1. monoclinic HTaV (Cm), biaxially strained by +1.5% in the (001) plane, cell otherwise fixed: DFT (PBEsol) mean distance to the closest neighbouring atom 1.847 angstrom, minimum first-shell distance around H 1.789 angstrom, d$_{max}$ from H to its first coordination shell 1.963 angstrom
2. indium nitride: PBE+D3(BJ) (remark: doubtful) elastic stiffness coefficient c$_{44}$ 45.08 GPa, Voigt-Reuss-Hill Poisson ratio ν$_{VRH}$ 0.324, empirically predicted hardness H$_V$ 7.710 GPa, polycrystalline longitudinal sound velocity 5.376 km s⁻¹, polycrystalline transverse sound velocity 2.742 km s⁻¹, elastic Debye temperature θ$_D$ 364.9 K [experiment: Vickers hardness = 11.2 GPa, Debye temperature = 660 K (calorimetric, fit over narrow temperature range, heat capacity Debye fit); InN (P63mc): C44 = 55 GPa (film, grazing-incidence inelastic x-ray scattering)]
3. MnFe2Pt4Ni5 (Pmm2): DFT (PBE) total magnetic moment per atom 1.17 μB per atom
4. tetragonal HLi$_4$P (I4$_1$/a): DFT (PBEsol) (remark: without LO-TO splitting) highest-frequency Γ mode without LO–TO splitting 918 1/cm
5. monoclinic ordered Hf$_{0.5}$Zr$_{0.5}$VO$_4$ (Pm): PET-OMat-S (machine-learned potential) atomic volume 18.7 Å³/atom
6. orthorhombic zirconium disulfide (Pca2$_1$), -1.5% axial strain in the [100] direction: RPBE conduction-band effective mass 0.95 mₑ
7. HfVO4 (Pmc21): DFT-LDA density of states within about 0.4 eV of the Fermi energy 0.298 states/eV per atom, maximum site-projected spin moment 0.798 μB
8. orthorhombic Ge$_4$Mo$_3$Si$_4$V (Imm2), biaxially strained by -1.2% in the (001) plane: DFT (PBE) d$_{max}$ from Si to its first coordination shell 2.804 angstrom, relative change in the (001) interplanar spacing 0.574 %
9. tetragonal H$_2$SiTe (P4/mmm): DFT (PBE) enthalpy of formation 0.26 eV atom⁻¹
10. orthorhombic niobium pentoxide (Pmmn), +2% axial strain in the [001] direction: r2SCAN+rVV10 lowest optical phonon frequency at Γ (imaginary shown as negative) 39.10 1/cm
11. PbTi2SnO6 (P4/mmm): DFT (PBE) lowest optical phonon frequency at Γ (imaginary shown as negative) -190.0 1/cm
12. monoclinic CN$_4$Zr$_5$ (C2/m), biaxially strained by +3% in the (100) plane, cell otherwise fixed: DFT (PBEsol) density of states within about 0.2 eV of the Fermi energy 0.309 states/eV per atom, strain energy 38.59 meV per atom, avg. in-plane stress (+ = tension) 16.28 GPa